Task: estimate the DFT (LDA) result for Sn3S3Se2Te (P3m1, no. 156) (remark: doubtful: it includes the strain energy of another functional's geometry).
Answer: E_form -0.31 eV/atom

Task: estimate the SevenNet-0+D3(BJ) (machine-learned potential) result for RuNO2F6 (Cmmm, no. 65) (at 4.5 gigapascals) (remark: without LO-TO splitting).
Answer: highest optical phonon frequency at Γ 2524 1/cm

Task: estimate the DFT (LDA) result for TiIrCuAl (F-43m, no. 216).
Answer: near-Fermi-level density of states (DOS, window half-width ≈ 0.2 eV) 0.845 states/eV per atom and avg. Fermi velocity v_F 2.702 10⁵ m/s

Task: estimate the MACE-MPA-0+D3(BJ) (machine-learned potential) result for LiNbOsPb (F-43m, no. 216) (fixed LiNbOsSn cell).
Answer: wavenumber of the lowest-lying optical phonon at the Brillouin zone centre (negative if imaginary) 173.6 1/cm

Task: estimate the DFT (PBEsol) result for ScAlO3 (Pmc2_1, no. 26).
Answer: transverse sound velocity v_t of the polycrystalline aggregate 4.760 km s⁻¹ and θ_D from the mean sound velocity 734.4 K
In experiments on ScAlO3 (Pnma), the transverse speed of sound is 4.86 km/s (polycrystal, bulk density 4.15 g/cm3).

Task: estimate the hybrid DFT (HSE06) result for Pb2InO3F (P4/nmm, no. 129).
Answer: computed smallest valence-to-conduction band gap at the same k-point 3.194 eV

Task: estimate the DFT (PBEsol) result for Ti2NbSi2 (P4/mbm, no. 127).
Answer: wavenumber of the lowest-lying optical phonon at the Brillouin zone centre (negative if imaginary) 119.0 1/cm, phonon-limited in-plane resistivity ρ_ab at room temperature 18.55 μΩ·cm, ρ_c (phonon-limited, 300 K) 12.47 μΩ·cm, EPC constant λ 0.193 and electron mean free path (EMFP) at room temperature 10.92 nm

Task: estimate the DFT (LDA) result for TiSnPtSe6 (P312, no. 149) (remark: doubtful: the gap is so narrow that the bands may be crossed or inverted).
Answer: computed smallest valence-to-conduction band gap at the same k-point 0.192 eV

Q: What does hybrid DFT (HSE06) give for TiSnS3Se (C2/m, no. 12) (remark: doubtful)?
A: The computed smallest valence-to-conduction band gap at the same k-point is 0.383 eV.

Q: What does PET-OMAD-S (machine-learned potential) give for ZrZnIn (P6_3/mmc, no. 194)?
A: The volume is 18.9 Å³/atom.

Q: What does DFT (PBEsol) give for SnPb5S2Se4 (C2/m, no. 12)?
A: The mean interatomic distance between lead and its 6 nearest neighbouring atoms is 3.013 Å and the mean interatomic distance between tin and its 6 nearest neighbouring atoms is 2.974 Å.

Task: estimate the MACE-MPA-0 (machine-learned potential) result for Cd2HgSTe2 (Imm2) (remark: without LO-TO splitting).
Answer: highest optical phonon frequency at Γ 212 1/cm

Task: estimate the PBEsol+SOC result for PbFe2I6 (C2/m, no. 12).
Answer: net magnetization 0.89 μ_B/atom

Task: estimate the DFT (PBEsol) result for NbAs (R3m, no. 160) (fixed ZrAs cell).
Answer: computed E_gap 0.00 eV
Experiment gives unstrained NbAs (I41md) a band gap of 0 eV (metallic, no gap).

Task: estimate the DFT (r2SCAN) result for Rb2PdCuF6 (Fm-3m, no. 225).
Answer: volume 14.6 Å³/atom

Q: What does DFT (LDA) give for ordered MgS0.25Te0.75 (Amm2, no. 38)?
A: The wavenumber of the lowest-lying optical phonon at the Brillouin zone centre (negative if imaginary) is 37.10 1/cm, the average ε_∞ is 5.433 and the mean long-wavelength refractive index is 2.331.

Q: What does DFT (LDA) give for Zn3PCl3 (Pm)?
A: The computed smallest valence-to-conduction band gap at the same k-point is 1.449 eV.

Q: What does EAM (force field) give for MgFePt2 (P4/mmm) (+1% biaxial strain in the (001) plane, other dimensions held) (remark: doubtful: it relaxed to a cell whose proportions differ from the given one's by over 8%)?
A: The E_strained − E_unstrained is 2.535 meV/atom and the half-trace of the in-plane stress tensor (compression negative) is 2.563 GPa.

Task: estimate the DFT (r2SCAN) result for Ti3Co6NiPt2 (C2/m) (remark: doubtful).
Answer: calculated density 10.48 g cm⁻³, average nearest-neighbor distance ⟨d_NN⟩ 2.542 Å, cell parameter a 9.128 Å, b-axis length 5.160 Å, c-axis length 6.367 Å and β (conventional cell) 91.79 deg

Task: estimate the DFT (r2SCAN) result for BeSnGe2P4 (I-4, no. 82).
Answer: E_form 0.03 eV/atom

Q: What does DFT (PBEsol) give for NaSrGaF6 (P312, no. 149)?
A: The computed E_gap is 6.20 eV.

Q: What does rVV10 give for WMo2S4Te2 (Cm, no. 8) (+2% axial strain in the [010] direction)?
A: The cell parameter a is 13.32 Å, the b-axis length is 3.405 Å, the c-axis length is 10.28 Å, the calculated density is 6.541 g cm⁻³, the average nearest-neighbor distance ⟨d_NN⟩ is 2.498 Å and the shortest S nearest-neighbour distance is 2.410 Å.

Task: estimate the PBEsol+DMFT result for PtMn (Pm-3m, no. 221) (remark: not the ground state).
Answer: largest paramagnetic-state d-shell local moment at long times 3.982 μ_B and max. d-shell μ_inst 4.075 μ_B

Q: What does PET-OMat-S (machine-learned potential) give for V2Co3Ni (Cmmm, no. 65) (at 10 gigapascals)?
A: The wavenumber of the lowest-lying optical phonon at the Brillouin zone centre (negative if imaginary) is 150.6 1/cm.